Computed values

hexagonal Ni6TaW (No. 187) ((0001) in-plane biaxial strain of -2.4%) was studied in DFT (r2SCAN), where its volume equals 11 Å³/atom.

In the lab, unstrained S2W (R3m) shows a volume of 17.74 Å³/atom (diffraction). Within DFT (LDA), 3R-S2W (No. 160) (under uniaxial strain of +1% in the [0001] direction) is found to have a volume of 17 Å³/atom.

orthorhombic AsBrHgSr (No. 25) was studied in DFT (LDA) (remark: doubtful: it relaxed to a cell whose proportions differ from the given one's by over 8%), where its volume equals 26 Å³/atom.

orthorhombic CoNiPdRu (No. 47) was studied in DFT (PBE), where its volume equals 13 Å³/atom.

TiV (R-3m) was studied in MEAM (force field), where its volume equals 16 Å³/atom.

B2Te5 (I4/m) was studied in SCAN, where its volume equals 27 Å³/atom.

In the lab, Ni3Pb2S2 (R-3m) shows a volume of 17.51 Å³/atom (diffraction). shandite Ni3Pb2S2 was studied in SevenNet-l3i5 (machine-learned potential), where its volume equals 18 Å³/atom.

Experimentally, NiSi2 (Fm-3m) has a volume of 13.17 Å³/atom (diffraction). fluorite-type NiSi2 was studied in DFT (PBEsol), where its volume equals 13 Å³/atom.

Na3AsS4 (P-421c) (-1.2% biaxial strain in the (100) plane) was studied in DFT (PBE), where its volume equals 22 Å³/atom.

As measured, Ga2O3 (C2/m) at ambient pressure has a volume of 10.44 Å³/atom (273 K, diffraction). α-Ga2O3 (No. 167) (external pressure of 3 GPa) was studied in PET-MAD-S 1.6 (machine-learned potential), where its volume equals 10 Å³/atom.

Ta2Nb3C5 (Immm) (-1.5% uniaxial strain along [100]) was studied in revPBE, where its volume equals 11 Å³/atom.

When SiO2 (P6222) is measured, the volume is 13.23 Å³/atom (diffraction). SiO2 (P6222) was studied in non-SCC DFTB (tight binding), where its volume equals 13 Å³/atom.

Within DFT (PBEsol), gamma-Li3PS4 is found to have a volume of 19 Å³/atom.

tetragonal CuH2KS2 (No. 115) (external pressure of 8 GPa) was studied in DFT (PBEsol), where its volume equals 14 Å³/atom.

orthorhombic CdS2Te2Zn3 (No. 35) ((010) in-plane biaxial strain of +1%) was studied in DFT (PBEsol), where its volume equals 25 Å³/atom.

Within SevenNet-l3i5 (machine-learned potential), tetragonal As2BaCr2 (No. 139) (remark: doubtful: it relaxed to a cell whose proportions differ from the given one's by over 8%) is found to have a volume of 22 Å³/atom.

cubic AlCuRu (No. 216) was studied in RPBE, where its volume equals 16 Å³/atom.

trigonal CGeNb2 (No. 156) was studied in DFT (LDA), where its volume equals 16 Å³/atom.

Experimentally, CeO2 (Fm-3m) has a volume of 13.18 Å³/atom (298 K, diffraction). Within DFT (r2SCAN), tetragonal CeO2 (No. 141) is found to have a volume of 18 Å³/atom.

Within GFN1-xTB (tight binding), anti-CdI2-type OTi2 (No. 164) (external pressure of 6 GPa) is found to have a volume of 12 Å³/atom.

orthorhombic C3Sn (No. 25) was studied in PBE+D3(BJ), where its volume equals 13 Å³/atom.

In the lab, Nb2O5 (C2/m) shows a volume of 14.64 Å³/atom (diffraction). R-Nb2O5 was studied in PET-OMat-S (machine-learned potential), where its volume equals 15 Å³/atom.

In the lab, unstrained TeZn (F-43m) shows a volume of 28.22 Å³/atom (diffraction). cubic TeZn (No. 216) ((001) in-plane biaxial strain of +2.4%) was studied in PET-OMAD-S (machine-learned potential), where its volume equals 29 Å³/atom.

tetragonal HfO6Pb2Zr (No. 123) (external pressure of 2 GPa) was studied in DFT (PBEsol), where its volume equals 14 Å³/atom.

Within EAM (force field), WMoAl10 (P312) (-1% uniaxial strain along [1-100]) is found to have a volume of 17 Å³/atom.

Within PET-OMAD-S (machine-learned potential), cubic MoO3Pb (external pressure of 6 GPa) is found to have a volume of 12 Å³/atom.

Within PBE+U, triclinic Ag5Cr8O16 (No. 2) is found to have a volume of 13 Å³/atom.

ScAlN2 (P3m1) was studied in DFT (PBE), where its volume equals 13 Å³/atom.

Experiment gives unstrained Pd3P2S8 (P-3m1) a volume of 22.54 Å³/atom (diffraction). Pd3P2S8 (P-3m1) (+3% uniaxial strain along [1-100]) was studied in rev-vdW-DF2, where its volume equals 23 Å³/atom.

Within PBE+D3(BJ), trigonal In4SSe3 (No. 156) is found to have a volume of 29 Å³/atom.

Within vdW-DF-cx, orthorhombic Cd3O4Zn (No. 25) is found to have a volume of 15 Å³/atom.

In the lab, F2Ni (P42/mnm) shows a volume of 11.12 Å³/atom (diffraction). rutile F2Ni (No. 136) was studied in DFT (PBEsol), where its volume equals 11 Å³/atom.